Simulation summary

PBE gives rutile TiO2 (P42/mnm) a shear modulus (Hill average) of 108.5 GPa, a Young's modulus (Hill average) of 277.7 GPa, an elastic constant C11 of 259.5 GPa, an elastic constant C12 of 172.4 GPa, an elastic constant C13 of 149.7 GPa and an elastic constant C33 of 472.9 GPa. Measurements on it find a shear modulus of 115 GPa (rutile), a Young's modulus of 290 GPa (rutile), a C11 of 266 GPa (rutile, single crystal), a C12 of 177.96 GPa (rutile, single crystal, 298 K), a C13 of 147 GPa (rutile, single crystal) and a C33 of 480 GPa.
PBE predicts that a sheet of WSe2 (two layers, parallel, Se over W) (remark: doubtful) has an ionization potential of 4.87 eV.
rSCAN gives NbTe4 (P4/mcc) (remark: doubtful: it includes the strain energy of another functional's geometry) an energy of formation of -0.36 eV per atom.
LDA predicts that a 2D slab of MoS2 (molybdenum sulfide) (2L, θ = 180°, S atop S) has a binding energy of the two layers of 0.187 J/m².
r²SCAN gives ordered SnS0.5Se0.5 (P4/mmm) (remark: doubtful: it includes the strain energy of another functional's geometry) an energy of formation of -0.40 eV per atom.
HSE06@PBE predicts that a 2D slab of BiSbTe3 (bilayer, 180° twist, Te above subsurface Te) has an ionization potential of 4.89 eV.
GW (G0W0@PBE) predicts that Sn2S3Te (C2) has a calculated band gap of 2.48 eV.
SevenNet-0 (machine-learned potential) gives ordered Ta0.5Nb0.5C (P-3m1) an elastic constant C44 of 103.6 GPa and a highest zone-centre vibration of the computed cell of 636.4 cm⁻¹.
optB88-vdW predicts that a 2D slab of WS2 (tungsten sulfide) (bilayer, parallel stacking, S over W) (remark: doubtful) has an ionization potential of 5.58 eV.
HSE06 gives InGaSbBi (R3m) (m/n superlattice, m = 1, n = 1) a calculated band gap of 0.00 eV.
AM05 predicts that the Fe-Pt-Ni compound FePtNi2 (Pmm2) (remark: doubtful: it includes the strain energy of another functional's geometry) has an energy of formation of -0.13 eV per atom.
r²SCAN predicts that LaScAl2O6 (lanthanum scandium aluminum oxide) (P4/mmm) (m/n superlattice, m = 1, n = 1) has a mean electron mass of 0.83 electron masses.